First-principles data

crystal; symmetry; system; method; remark; result; experimental value
CuNCO; P2_1/m, No. 11; -; LDA; -; hole conductivity effective mass (directional harmonic mean) 1.758 m0; -
InAl3P2Sb2; Cmm2, No. 35; -; MACE-MPA-0 (machine-learned potential); -; average volume per atom 26.2 Å³ per atom; -
CrGeO3; Pmma, No. 51; ferromagnetic (100) planes stacked antiferromagnetically; HSE06; -; net spin moment 0.00 μ_B/atom; -
SbGaS2Se; Cm, No. 8; -; LDA; doubtful: it relaxed to a cell whose proportions differ from the given one's by over 8%; hole conductivity effective mass (directional harmonic mean) 0.762 m0; -
WNb2S6; P-6m2, No. 187; P = 1 GPa; r2SCAN+D3(BJ); -; volume change -2.169 %; -
Ba3ZnSe4; R-3c, No. 167; -; r2SCAN; -; average volume per atom 32.8 Å³ per atom; -
TaRu6Al5; Cmmm, No. 65; -; HSE06; -; calculated energy gap 0.00 eV; -
KAu2As; Cmcm, No. 63; -; PBEsol; -; calculated lowest direct bandgap 1.015 eV; -
Hf4SnS4Se6; P3m1, No. 156; under uniaxial strain of +3% in the [1-100] direction, other dimensions fixed; HSE06; -; calculated lowest direct bandgap 1.728 eV; -
thoreaulite (Ta2SnO6); -; -; r2SCAN+D3(BJ)-ATM; -; average volume per atom 12.9 Å³ per atom; Ta2SnO6 (Cc): volume = 12.85 Å³/atom (diffraction)
NiAgRu3; Cm, No. 8; -; PBEsol; -; mean density of states in a window of roughly ±0.2 eV centred on E_F 1.145 states/eV per atom; -
Ba3MoO6; C2/m, No. 12; -; PET-MAD-S 1.6 (machine-learned potential); -; wavenumber of the lowest-lying optical phonon at the Brillouin zone centre (negative if imaginary) 65.68 cm^-1; -